Computed values

r2SCAN with independent particles and HSE06's gap predicts that orthorhombic Gd2TiO5 has a constringence of 36.9, a spread in the absorption edge across light polarizations of 0.27 eV, an ε∞ (IPA) of 4.04, a maximum theoretical power conversion efficiency (PCE) of a solar absorber layer 30 nm thick of 0.0 % and an absorption coefficient at 589 nm of 0.00 per μm.
r2SCAN with independent particles and HSE06's gap predicts that ordered Ga0.25Al0.75N (Pm) has a constringence of 40.2, a spread in the absorption edge across light polarizations of 0.09 eV, an ε∞ (IPA) of 4.19, a maximum theoretical power conversion efficiency (PCE) of a solar absorber layer 500 nm thick of 0.0 % and an absorption coefficient at 589 nm of 0.00 per μm.
r2SCAN with independent particles and HSE06's gap predicts that ZnAl10O16 (R3m) has a constringence of 79.3, a spread in the absorption edge across light polarizations of 0.21 eV, an ε∞ (IPA) of 2.88, a maximum theoretical power conversion efficiency (PCE) of a solar absorber layer 500 nm thick of 0.0 % and an absorption coefficient at 589 nm of 0.00 per μm.
r2SCAN with independent particles and HSE06's gap predicts that brookite TiO2 (Pbca) has a constringence of 19.4, a spread in the absorption edge across light polarizations of 0.31 eV, an ε∞ (IPA) of 5.56, a maximum theoretical power conversion efficiency (PCE) of a solar absorber layer 500 nm thick of 0.0 % and an absorption coefficient at 589 nm of 0.00 per μm. As measured, TiO2 (P42/mnm) has an electronic permittivity of 6.34 (average over crystal directions).
r2SCAN with independent particles and HSE06's gap gives Ba3SiO5 (I4/mcm) a constringence of 47.0.
r2SCAN with independent particles and HSE06's gap predicts that TiGeO4 (Cmmm) has a constringence of 22.4, a spread in the absorption edge across light polarizations of 0.57 eV, an ε∞ (IPA) of 4.84, a maximum theoretical power conversion efficiency (PCE) of a solar absorber layer 500 nm thick of 1.2 % and an absorption coefficient at 589 nm of 0.00 per μm.
r2SCAN+rVV10 with independent particles and HSE06's gap gives In3GaO6 (R-3) a constringence of 26.0, a spread in the absorption edge across light polarizations of 0.09 eV, an ε∞ (IPA) of 3.88, a maximum theoretical power conversion efficiency (PCE) of a solar absorber layer 500 nm thick of 0.9 % and an absorption coefficient at 589 nm of 0.00 per μm.
r2SCAN+U with independent particles and r2SCAN+U's gap gives NiWO4 (P2/c) a constringence of 12.8, a spread in the absorption edge across light polarizations of 0.06 eV, an ε∞ (IPA) of 5.67, an absorption coefficient at 589 nm of 0.00 per μm and a maximum theoretical power conversion efficiency (PCE) of a solar absorber layer 30 nm thick of 0.89 %.
r2SCAN with independent particles and HSE06's gap gives La2Zr2O5S2 (I4/mmm) a constringence of 22.8, a spread in the absorption edge across light polarizations of 0.56 eV, an ε∞ (IPA) of 4.83, a maximum theoretical power conversion efficiency (PCE) of a solar absorber layer 500 nm thick of 0.3 % and an absorption coefficient at 589 nm of 0.00 per μm.
r2SCAN with independent particles and HSE06's gap predicts that MgSn(BO3)2 (R-3) has a constringence of 64.6, a spread in the absorption edge across light polarizations of 0.74 eV, an ε∞ (IPA) of 3.02, a maximum theoretical power conversion efficiency (PCE) of a solar absorber layer 500 nm thick of 0.0 % and an absorption coefficient at 589 nm of 0.00 per μm.
r2SCAN with independent particles and HSE06's gap predicts that Ba2Sr2CaTi5O15 (Amm2) has a constringence of 22.8, a spread in the absorption edge across light polarizations of 0.17 eV, an ε∞ (IPA) of 4.81, a maximum theoretical power conversion efficiency (PCE) of a solar absorber layer 500 nm thick of 0.0 % and an absorption coefficient at 589 nm of 0.00 per μm.
r2SCAN with independent particles and HSE06's gap gives Zn3BeS4 (I-42m) a constringence of 22.7, a spread in the absorption edge across light polarizations of 0.06 eV and an ε∞ (IPA) of 5.18.